First-principles data

When tetragonal Cu4CaSi3 (P4/mmm) is calculated with LDA, the N(E) within ~0.4 eV of E_F is 0.366 states/eV per atom.
When Hf substituting for Zr in β-ZrSi (Cmcm) (1 in 12) is calculated with r2SCAN+SOC, the N(E) within ~0.4 eV of E_F is 0.316 states/eV per atom.
We ran r2SCAN+SOC on the neutral point defect Va_{Ge} in orthorhombic IrTiGe (Pnma) (24 atoms per supercell) and found that its N(E) within ~0.4 eV of E_F is 0.546 states/eV per atom.
We ran LDA on the point defect Al_{Zn} in cubic ZnNiAs (F-43m) (1 out of 8) and found that its N(E) within ~0.4 eV of E_F is 0.382 states/eV per atom.
When the point defect Zr_{La} (site 3 of 3) in monoclinic La5BaSb6 (C2/m) (1 out of 15) is calculated with r²SCAN, the N(E) within ~0.4 eV of E_F is 0.396 states/eV per atom.
We ran PBEsol on monoclinic Ni9Nb4Ti2 (Cm) and found that its N(E) within ~0.4 eV of E_F is 0.959 states/eV per atom and its energy of mixing ΔE_mix (reference states: Ti2Ni3 and Nb2Ni3, both in space group C2/m) is 0.463 meV atom⁻¹.
We ran r²SCAN on hexagonal Ru17Zr (P-6m2) (two widely spaced dopants) and found that its N(E) within ~0.4 eV of E_F is 0.858 states/eV per atom.
When cubic triiron silicide (Fm-3m) is calculated with SOGGA11, the N(E) within ~0.4 eV of E_F is 1.041 states/eV per atom, the spin polarization near the Fermi level is 19.52 % and the largest local magnetic moment (spin contribution) is 2.457 μB. In the lab, it shows an ordered moment of 1.2 μB (for Fe).
When Mo9Pt2Ag (P2/m) is calculated with r2SCAN+rVV10+SOC, the N(E) within ~0.4 eV of E_F is 0.748 states/eV per atom.
We ran HSE06 on the point defect Ta_{Nb} (8-fold site) in tetragonal MoNb5Ti2 (I4/mmm) (20% Ta-doped) and found that its N(E) within ~0.4 eV of E_F is 1.149 states/eV per atom.
We ran r2SCAN+rVV10 on the neutral point defect Mg_{Sr} (next to 7 Zn) in orthorhombic ordered SrMg0.25Zn0.75 (Pmm2) (32 atoms per supercell) and found that its N(E) within ~0.4 eV of E_F is 0.800 states/eV per atom.
When the point defect Ca_{Pt} in rhombohedral PtTe (R-3m) (12.5% Ca-doped) is calculated with LDA (VWN), the N(E) within ~0.4 eV of E_F is 0.524 states/eV per atom.
We ran LDA on tetragonal InCu2Ni (P4/mmm) and found that its N(E) within ~0.4 eV of E_F is 0.449 states/eV per atom.
We ran vdW-DF-C09 on BaCa2Mg2In2 (R-3m) and found that its N(E) within ~0.4 eV of E_F is 0.609 states/eV per atom.
When the point defect Sb_{V} (site 3 of 3) in triclinic SnV3O8 (P1) (1 out of 9) is calculated with PBEsol (remark: doubtful: it relaxed to a cell whose proportions differ from the given one's by over 8%), the N(E) within ~0.4 eV of E_F is 0.415 states/eV per atom, the spin polarization near the Fermi level is 79.94 %, the total spin moment m_s of the cell is 8.999 μB and the largest local magnetic moment (spin contribution) is 1.049 μB.
We ran HSE06 on Lu substituting for Y in tetragonal YC2 (I4/mmm) (1 in 8) and found that its N(E) within ~0.4 eV of E_F is 0.216 states/eV per atom.